Task: estimate the AM05 result for Heusler MnRh2Ge.
Answer: average volume per atom 13.4 A^3/atom

Q: What does vdW-DF-C09 give for 2H-WSe2 (-1.2% biaxial strain in the (0001) plane)?
A: The average volume per atom is 19.9 A^3/atom.
Experimentally, unstrained WSe2 (P63/mmc) has a volume of 20.26 Å³/atom (diffraction).

Task: estimate the CHGNet 0.3.0 (machine-learned potential) result for Al2 N2 P3 Sb3 (R3m) (at 2.5 GPa).
Answer: average volume per atom 19.3 A^3/atom

Q: What does PBE give for Cr2CoGa intermetallic (Fm-3m) (at 6 GPa)?
A: The average volume per atom is 12.5 A^3/atom.

Q: What does SevenNet-0 (machine-learned potential) give for Sr2TiNbS6 (strontium titanium niobium sulfide) (P4/mmm)?
A: The average volume per atom is 21.9 A^3/atom.

Task: estimate the PBEsol result for Ge3SSeTe (P3m1).
Answer: average volume per atom 22.4 A^3/atom

Task: estimate the PBE result for ZrWC2 (R-3m).
Answer: average volume per atom 11.6 A^3/atom

Q: What does PET-OMAD-S (machine-learned potential) give for CaPd2Ge2 (calcium palladium germanide) (I4/mmm) (-1.5% biaxial strain in the (001) plane)?
A: The average volume per atom is 18.1 A^3/atom.

Task: estimate the GFN1-xTB (tight binding) result for TiMoS5 (titanium molybdenum sulfide) (Pmn21) (at 4 GPa).
Answer: average volume per atom 19.4 A^3/atom

Q: What does PET-OMAD-S (machine-learned potential) give for Ge6 S5 Se1 (P-3m1)?
A: The average volume per atom is 19.4 A^3/atom.

Q: What does SevenNet-0 (machine-learned potential) give for KFeSe2 (potassium iron selenide) (C2/c)?
A: The average volume per atom is 28.5 A^3/atom.

Task: estimate the PBEsol result for NbHf3O8 (niobium hafnium oxide) (C222).
Answer: average volume per atom 13.6 A^3/atom

Q: What does PBE give for In2 P1 Sb1 Sr1 (P63mc)?
A: The average volume per atom is 31.0 A^3/atom.

Task: estimate the PET-MAD-S 1.6+D3(BJ) (machine-learned potential) result for ordered Sc0.8In0.2N (R-3m) (+2.4% biaxial strain in the (0001) plane).
Answer: average volume per atom 11.8 A^3/atom

Q: What does PBE give for B2 NiMn (at 8 GPa)?
A: The average volume per atom is 11.9 A^3/atom.
In experiments on NiMn (Pm-3m) at ambient pressure, the volume is 13.23 Å³/atom (diffraction).

Task: estimate the PBEsol result for Ga1 Ge1 Sb1 Se4 (I-4m2).
Answer: average volume per atom 23.3 A^3/atom